Simulation summary

Calculations on a (110)-oriented cubic HfIrCoIn surface (space group F4̄3m, no. 216) (9.0 Å film) with DFT-LDA yield a theoretical energy gap of 0.0 eV.
Calculations on the (100) surface of B2NP (space group Pmn21) (7.2 Å film) with HSE06 hybrid DFT yield a theoretical energy gap of 2.5 eV.
With TPSS, we obtain for hexagonal LaScO₃ (space group P6̄m2, no. 187) a theoretical energy gap of 1.7 eV. In the lab, LaScO3 (Pnma) shows a band gap of 6.0 eV (onset of optical conductivity).
With HISS, we obtain for the (100) surface of Pb3Sn2SeTe4 (space group Imm2) (8.9 Å film) a theoretical energy gap of 1.1 eV.